Computed values

HgTe (No. 164) / rev-vdW-DF2 / atomic volume 34.3 Å³ per atom; vs experiment: HgTe (F-43m): volume 33.70 Å³/atom (diffraction)
SnC (No. 186) / GGA-PBEsol / atomic volume 15.9 Å³ per atom
Rh₇Co (No. 139) / r²SCAN / atomic volume 13.5 Å³ per atom
Nb2SeS (Cm) / PET-MAD-S 1.6 (machine-learned potential) / atomic volume 16.8 Å³ per atom
BaSrAu₃Pb₄As (No. 25) / GGA-PBEsol / atomic volume 27.8 Å³ per atom
Sc₃AlO₆ (No. 146) / r²SCAN / atomic volume 10.9 Å³ per atom
Pd₇Ge (No. 225) / optPBE-vdW / atomic volume 15.4 Å³ per atom
Li₃In₂ (No. 166), +0.5% biaxial strain in the (0001) plane / PET-OMat-S (machine-learned potential) / atomic volume 19.2 Å³ per atom; vs experiment: unstrained Li3In2 (R-3m): volume 19.18 Å³/atom (diffraction)
IrNi₂Si₄ (No. 166) / MACE-MPA-0 (machine-learned potential) / atomic volume 13.8 Å³ per atom
SiGeC2 (P3m1), at 8 GPa / MS0 / atomic volume 10.7 Å³ per atom
Ti₄Mo (No. 87), +1% uniaxial strain along [100] / r²SCAN / atomic volume 16.9 Å³ per atom
wurtzite GaAs (No. 186), -3% biaxial strain in the (11-20) plane / LDA / atomic volume 21.6 Å³ per atom; vs experiment: unstrained GaAs (F-43m): volume 22.59 Å³/atom (diffraction)
AlGaNAs (No. 25), Pmm2 order with 44% unlike pairs / PET-OMAD-S (machine-learned potential) / atomic volume 16.1 Å³ per atom
Ag₇Cu (No. 139) / vdW-DF3-opt2 / atomic volume 16.5 Å³ per atom
BaNbS₃ (No. 221), +1% biaxial strain in the (001) plane / MS-PBEl / atomic volume 23.7 Å³ per atom
VRh (P4/mmm), +2% uniaxial strain along [100] / GGA-PBEsol / atomic volume 13.3 Å³ per atom; vs experiment: unstrained VRh (P4/mmm): volume 13.58 Å³/atom (diffraction)